We ran HSE06 on AlCsFeH6 [C2/m] and found that its calculated direct band gap is 3.87 eV and its calculated energy gap including spin-orbit interaction is 3.83 eV.
When CH3NH3Na2InSi(BF4)2F6 [R3m] is calculated with HSE06, the calculated direct band gap is 6.12 eV.
We ran HSE06 on HSSc [P42mc] and found that its calculated direct band gap is 2.49 eV.
When Bi2Br3PTe3 [P31m] is calculated with HSE06, the calculated direct band gap is 1.52 eV.
When BaF6Te [P212121] is calculated with r2SCAN, the calculated direct band gap is 5.28 eV.
When ordered InSe0.25S0.75 [Pm] is calculated with HSE06, the calculated direct band gap is 2.28 eV.
We ran HSE06 on AgAuCuTe6Y3 [P1] and found that its calculated direct band gap is 1.65 eV, its ρ is 6.23 g cm⁻³ and its formation energy with respect to competing phases is 29 meV per atom.
When Al2LaO6Y [Pmc21] is calculated with HSE06, the calculated direct band gap is 6.53 eV, the ρ is 5.95 g cm⁻³ and the formation energy with respect to competing phases is 27 meV per atom.
We ran HSE06 on F6LiMgTi [P312] and found that its calculated direct band gap is 3.37 eV.
We ran HSE06 on Al2MgTe4 [Pmm2] and found that its calculated direct band gap is 1.43 eV.
We ran HSE06 on ordered Ga0.5Al1.5O3 [Ia-3] and found that its calculated direct band gap is 6.36 eV. Experiment gives Ga0.5Al1.5O3 (alloy, R-3c) a band gap of 7.88 eV (film, XPS energy-loss onset).
We ran r2SCAN on InIrNa2S4 [P2/c] and found that its calculated direct band gap is 2.02 eV.